Computed values

crystal & symmetry & case & theory & remark & resistivity ρ at 300 K [μΩ-cm] & observed \\
\hline
cubic LiRh₂Ge & Fm3̄m & - & PBEsol & - & 3.4 & - \\
tetragonal ZrIrAuZn & I4̄m2 & - & PBEsol & doubtful & 50.6 & - \\
rhombohedral Ag₂In & R3m & - & PBEsol & - & 6.8 & - \\
tetragonal SrRhNiGa₂ & I4̄m2 & - & PBEsol & - & 18.8 & - \\
Ta3RuN4 & P-3m1 & - & PBEsol & - & 67.8 & - \\
tetragonal LaAgAl₆ & P4/mmm & - & PBEsol & - & 25.8 & - \\
TiAl2 & Cmcm & on the lattice of MoAl2 & r²SCAN & - & 20.6 & - \\
MoPt2-type VNi₂ & - & - & r²SCAN & - & 14.5 & - \\
trigonal Mg₃Cu₂ & P3̄m1 & - & PBEsol & - & 6.9 & - \\
tetragonal BaSr₃Pd & I4mm & - & r²SCAN & doubtful & 54.9 & - \\
TaNi6Si4 & P-6m2 & - & r²SCAN & - & 41.6 & - \\
tetragonal Ir₂RhPt & I4̄m2 & - & r²SCAN & - & 8.4 & - \\
Hf3NbAl2 & P-3m1 & - & PBEsol & - & 93.0 & - \\
Ti2HfMo2 & R-3m & - & PBEsol & - & 51.9 & - \\
orthorhombic YCu₃Zn₂ & Cmmm & - & PBEsol & - & 14.4 & - \\
tetragonal Sc₂Ga & I4/mmm & - & r²SCAN & - & 47.3 & - \\
tetragonal Ca₂In & I4/mmm & - & r²SCAN & - & 27.0 & - \\
hexagonal ZrTiBSe & P6̄m2 & - & r²SCAN & - & 33.5 & - \\
SrPtZn & P4/nmm & - & r²SCAN & - & 13.4 & - \\
cubic HfScZn₂ & Fm3̄m & - & PBEsol & - & 39.9 & - \\
ZrSc & Pbcm & 2 + 2 superlattice & PBEsol & - & 103.7 & - \\
trigonal PdAu & P3̄m1 & - & r²SCAN & doubtful & 9.1 & PdAu (alloy, Fm-3m): resistivity = 23.53 μΩ cm (293 K, recommended value from a critical evaluation of measurements) \\
hexagonal Hf₂Sn & P6₃/mmc & - & PBEsol & - & 37.5 & - \\
orthorhombic HfV₃CN₂ & Imm2 & - & PBEsol & - & 72.3 & - \\
SrMgAl4 & P6/mmm & - & r²SCAN & - & 16.1 & - \\
hexagonal RuNi₂Cu & P6̄m2 & uniaxially strained by -2.25% along [11̄00], zero transverse strain & r²SCAN & - & 8.9 & - \\
tetragonal YNiP₂ & I4̄m2 & - & r²SCAN & - & 20.9 & - \\
cubic LaScGa₂ & Fm3̄m & - & PBEsol & - & 26.2 & - \\
trigonal V₆CN₂ & P312 & in the unit cell of Ta₆CN₂ & PBEsol & - & 100.1 & - \\
hexagonal MgHf₄InN₂ & P6̄m2 & - & PBEsol & - & 46.2 & - \\
tetragonal ScRhGaAl₄ & P4/mmm & - & r²SCAN & - & 13.3 & - \\
orthorhombic SrAg₂GaAl & Imm2 & in the unit cell of SrAg₂GaSn & PBEsol & - & 34.0 & - \\